Formula & Symmetry & System & Theory & Remark & Ionisation energy [eV] & measured \\
\hline
NaSbTe₂(112̄0) surface & P3m1, no. 156 & 15.6 Å thick film & DFT (r2SCAN) & doubtful: the cells may differ in a second way, such as a distortion that only some of them made, so their differences needn't come from the stated change & 5.27 & - \\
Ga₆PAs₅(010) surface & Cm, no. 8 & 6.1 Å thick film & DFT (LDA) & - & 5.17 & - \\
tin(IV) oxide & - & slab model of the (010) surface, roughly 12 angstroms thick & DFT-PBEsol & - & 7.30 & - \\
α-NaFeO2-type SrHfN₂(112̄0) surface & - & 4.9 Å thick film & DFT (LDA) & - & 2.92 & - \\
magnesium telluride(110) surface & F4̄3m, no. 216 & 6.9 Å thick film & rSCAN & - & 5.98 & - \\
zinc-blende AlP & F-43m & (110) surface, 15.5 Å film & DFT-PBEsol & - & 5.72 & - \\
caesium hexafluorogermanate(110) surface & Fm3̄m, no. 225 & 6.5 Å thick film & DFT-PBE & - & 7.93 & - \\
BiSbTe₃ & R3m, no. 160 & two-dimensional (2D) nanosheet, 2L & hybrid DFT (HSE06) & doubtful & 5.09 & - \\
In₄TeSSe₂ & Cm, no. 8 & two-dimensional (2D) nanosheet, 1 monolayer & PBE+D3(BJ) & doubtful & 5.79 & - \\
rutile-type silicon(IV) oxide(001) surface & - & 8.1 Å thick film & DFT-PBE & - & 6.76 & SiO2 (amorphous): ionisation energy 9.4 eV \\
2H-molybdenum(IV) telluride & - & two-dimensional (2D) nanosheet, 2L & rev-vdW-DF2 & - & 5.03 & MoTe2 (P63/mmc): ionisation energy 4.9 eV ((0001) face, photoemission) \\
rutile titanium(IV) oxide(110) surface & P4₂/mnm, no. 136 & 9.7 Å thick film & DFT-PBEsol & - & 7.45 & ionisation energy 8.2 eV ((110) face) \\
Sn₃STe₂(101̄0) surface & P3̄m1, no. 164 & 7.5 Å thick film & DFT (r2SCAN) & - & 5.06 & - \\
Bi₅SbSeTe₈ & - & two-dimensional (2D) nanosheet & DFT-PBEsol & - & 5.30 & - \\
As₂Sb₂SeTe₅ & - & two-dimensional (2D) nanosheet & PBEsol+D3(BJ) & doubtful & 4.61 & - \\
hafnium(IV) silicate(001) surface & P2₁/c, no. 14 & 7.5 Å thick film & DFT-PBE & - & 5.77 & - \\